Crystal  Space group  Case  Functional  Theoretical E_gap [eV]  measured
ZrB2C  R-3m, no. 166  lattice fixed to that of UB2C  PBEsol+SOC  0.0  -
strontium gallium tantalate (Sr2GaTaO6)  I4/m, no. 87  -  HSE06@PBE  6.0  -
Zr4Rh4SbAs3  P-43m, no. 215  under uniaxial strain of -1.5% in the [001] direction  DFT-HSE06  1.6  -
C2H2Cl4  P21/c  at 2 GPa  PBEsol+D3(BJ)  5.0  -
KH3Cu2S2O10  C2/m  -  DFT-HSE06  3.9  -
Cd2Be3O5  I-4m2, no. 119  -  HSE12s  3.1  -
CdZrSi2O7  C2  -  TPSS  3.9  -
Hf6Zn7  R-3m, no. 166  -  DFT-HSE06  0.0  -
CuNbS3  R-3, no. 148  -  GW (G0W0 from HSE06)  0.6  -
Ga2B2As3Sb  P3m1  +2% biaxial strain in the (10-10) plane  DFT-PBEsol  0.0  -
vacancy-ordered double perovskite rubidium hexachlorostannate(IV)  -  -  GW (G0W0 from PBE)  5.0  optical gap 4.42 eV (powder, diffuse reflectance)
TiSn3S7Se  R3m, no. 160  under uniaxial strain of -1% in the [0001] direction  DFT-HSE06  1.3  -
CdAg3  Cmcm  -  DFT-r2SCAN  0.0  -
ScAlSi2  P-3m1  on the lattice of YAlSi2  HISS  0.0  -
Y5Nb2O12  C2/m, no. 12  biaxially strained by +2% in the (001) plane  vdW-DF-cx  0.0  -
C6Al2Cl10N2S4  P-1, no. 2  under uniaxial strain of +1% in the [001] direction  HSE06+D3  1.5  -